DFT results

InTaSe4 in P-6m2, #187, at 0.5 gigapascals | PBE+D3(BJ) | cell volume per atom 22 A^3/atom
HfSiO4 in C2, #5 | GGA-PBE (remark: doubtful) | hole effective mass (harmonic mean over directions) 2.139 mₑ
zinc-blende SiGe in F-43m | PET-OMAD-S (machine-learned potential) | G_Hill 46.31 GPa | VRH Young's modulus 115.6 GPa | C11 120.8 GPa | C12 54.43 GPa | C44 57.91 GPa | Poisson's ratio from the Hill-averaged bulk and shear moduli 0.248
SrPbTi2O6 in I4mm, #107 | r²SCAN | cell volume per atom 12 A^3/atom
CdHgSe2 in P-4m2 | LDA | ΔE relative to Pmn21 0.70 meV/atom
Cu2AgSn2 in P3m1, #156 | GGA-PBEsol | calculated Eg 0.0 eV
CdMg3O4 in P-4m2, #115 | GGA-PBEsol (remark: doubtful) | hole effective mass (harmonic mean over directions) 1.195 mₑ
Hf2ZrMoO8 in Amm2 | GGA-PBE | cell volume per atom 11 A^3/atom
WMoS2Se2 in P-6m2, #187, under biaxial strain of +3% in the (0001) plane, other dimensions fixed | B3PW91 | calculated Eg 0.8 eV [experiment: WMoS2Se2 (alloy, P63/mmc): optical gap 1.74 eV (nanostructure, UV-Vis absorbance)]
AlGaP2 in P-4m2, #115, P-4m2 configuration, 22% heteroatomic pairs | GGA-PBEsol | cell volume per atom 20 A^3/atom
CdZn2S2Se in P3m1, #156, biaxially strained by -2.4% in the (0001) plane | GGA-PBEsol | εzz (z normal to the (0001) plane) 1.660 %
Hf6CN5 in P-3m1, #164, ε_[1-100] = +1%, uniaxial | r²SCAN | ⟨ε⊥⟩ -0.261 %